| Crystal | Space group | Case | Theory | Remark | Result | experiment |
|---|---|---|---|---|---|---|
| MgSc2GeO6 | P-3m1, trigonal | -1.6% (0001) biaxial strain | HSE06 hybrid DFT | - | computed lowest direct bandgap 1.196 eV | - |
| ScPtAg2 | P4/mmm, tetragonal | at 10 GPa | HSE06 hybrid DFT | without LO-TO splitting | highest Γ-point phonon frequency 228 cm^-1 | - |
| MnGa4 | Im-3m, cubic | +2% (001) biaxial strain | r2SCAN meta-GGA | - | mass per unit volume 6.232 g/cm3; average nearest-neighbor distance ⟨d_NN⟩ 2.436 Å; shortest Mn nearest-neighbour distance 2.436 Å; longest Mn–X distance (X = first-shell neighbor) 2.436 Å; lattice strain Δd/d_0 of the (001) planes -1.149 % | - |
| Na2GeBrCl3 | Amm2 | - | RPA@r2SCAN | doubtful: the cell and its end members may not have kept one structure | mixing energy relative to Na2GeBr4 and Na2GeCl4 in the Cmmm structure -5.887 meV/atom | - |
| ZnN6 | C2, monoclinic | - | DD-RSH-CAM | - | computed lowest direct bandgap 7.048 eV | - |
| CdHg4Se4Te | Imm2, orthorhombic | - | r2SCAN+rVV10 | - | ΔH_f -0.29 eV/atom | - |
| Ir3Co | Pm-3m, cubic | same cell size and shape as Ir3Rh | r2SCAN meta-GGA | - | average nearest-neighbor distance ⟨d_NN⟩ 2.710 Å; ⟨d⟩ from the Co site to its 12 NNs 2.710 Å | - |
| ZnPtPd2 | P4/mmm, tetragonal | - | PET-OMAD-S (machine-learned potential) | - | ΔH_f -0.32 eV/atom | - |
| Fe6IrRh2Au3 | C2/m, monoclinic | - | DFT (PBEsol) | - | ΔH_f 0.09 eV/atom | - |
| K2AsOF5 | I4mm | - | DFT-LDA | - | ΔH_f -2.49 eV/atom | - |
| B20 MnSi | P213 | - | DFT (PBEsol) | - | V/N 11.2 Å3/atom | volume = 11.82 Å³/atom (diffraction) |
| LaHfC | Pmmn, orthorhombic | - | DFT (PBEsol) | - | longitudinal acoustic velocity (polycrystalline average) 3.152 km/s; polycrystalline transverse sound velocity 1.837 km/s; θ_D from elastic constants 220.4 K | - |
| V2Co3Ni | Cmmm, orthorhombic | - | PET-OMat-S (machine-learned potential) | - | arithmetic mean of the Voigt and Reuss shear moduli 92.63 GPa; VRH Young's modulus 243.5 GPa; isotropic Poisson ratio (VRH) 0.314; longitudinal acoustic velocity (polycrystalline average) 6.405 km/s; polycrystalline transverse sound velocity 3.334 km/s; θ_D from elastic constants 496.4 K | - |
| MgCd4Se5 | R3m | -1.2% biaxial strain in the (0001) plane | HISS | - | V/N 27.6 Å3/atom | - |
| Ba2Au3Si | Pmm2 | - | PET-OMAD-S (machine-learned potential) | - | lowest ω_opt(Γ) (< 0 if imaginary) 50.57 cm^-1 | - |
| Ni6In5Sn | R32 | - | MACE-MPA-0 (machine-learned potential) | - | V/N 18.0 Å3/atom | - |
| NiAgIn | F-43m, cubic | - | PET-OMat-S (machine-learned potential) | - | arithmetic mean of the Voigt and Reuss shear moduli 17.32 GPa; VRH Young's modulus 48.53 GPa; second-order elastic constant C11 106.4 GPa; second-order elastic constant C12 69.66 GPa; second-order elastic constant C44 16.64 GPa; isotropic Poisson ratio (VRH) 0.401 | - |
| Hg2Zn3S3Te2 | R3m | - | Stillinger-Weber (force field) | without LO-TO splitting | highest Γ-point phonon frequency 439 cm^-1 | - |
| TaNi2Al | Fm-3m, cubic | - | AM05 | - | lowest ω_opt(Γ) (< 0 if imaginary) 130.4 cm^-1 | - |
| MgBeGe2P4 | I-4, tetragonal | ε_biax = +2% in the (110) plane, all other strains zero | HSE06 hybrid DFT | - | computed lowest direct bandgap 1.973 eV; strain energy 9.416 meV/atom; average in-plane stress (σ_xx + σ_yy)/2 (tensile > 0) 3.685 GPa | - |
| AlGaO2Cl2 | Pmm2, orthorhombic | same cell size and shape as AlInO2Cl2 | HSE06+D3 | - | lowest ω_opt(Γ) (< 0 if imaginary) 99.93 cm^-1 | - |
| Li2RhO2F | P-3m1, trigonal | - | PET-OMat-S (machine-learned potential) | - | arithmetic mean of the Voigt and Reuss shear moduli 40.80 GPa; VRH Young's modulus 107.4 GPa; second-order elastic constant C11 187.9 GPa; second-order elastic constant C12 80.58 GPa; second-order elastic constant C13 57.41 GPa; second-order elastic constant C33 132.1 GPa | - |
| Sc2C | R-3m, rhombohedral | - | HSE06 hybrid DFT | doubtful: it includes the strain energy of another functional's geometry | ΔH_f -0.63 eV/atom | - |
| ScInO2ClBr | Pmm2, orthorhombic | - | r2SCAN+D3(BJ) | - | unit-cell parameter a 3.555 Å; unit-cell edge length b 3.999 Å; c lattice constant 8.386 Å; mass per unit volume 4.278 g/cm3; average nearest-neighbor distance ⟨d_NN⟩ 2.262 Å; average distance from Sc to its 4 nearest neighbors 2.123 Å | - |
| CaAg2SiS4 | I222 | - | optB88-vdW | - | V/N 21.7 Å3/atom | - |
| TiSn3S6Te2 | P3m1, trigonal | - | optB88-vdW | - | electronic density of states near the Fermi level (within about 0.4 eV) 0.313 states/eV per atom | - |
| ZrNiB4 | Cmmm, orthorhombic | - | PET-OMat-S (machine-learned potential) | - | lowest ω_opt(Γ) (< 0 if imaginary) 149.3 cm^-1 | - |
| Cu4InAu3Sn4 | I-42m | - | r2SCAN meta-GGA | - | electronic density of states near the Fermi level (within about 0.4 eV) 0.336 states/eV per atom; maximum zone-centre vibrational frequency of the computational cell 199.8 cm^-1 | - |
| Ca2SSe | R-3m, rhombohedral | - | DFT (PBEsol) | - | V/N 23.8 Å3/atom | - |
| LiTlSSe | Cc, monoclinic | - | PET-OMat-S (machine-learned potential) | - | ΔH_f -0.63 eV/atom | - |
| MnPtO4 | P-1, triclinic | - | r2SCAN+rVV10 | - | net magnetization 0.00 μB per atom | - |
| LaCuOS | P4/nmm | - | DD-RSH-CAM+SOC | - | computed band gap 3.69 eV | band gap = 3.1 eV (298 K) |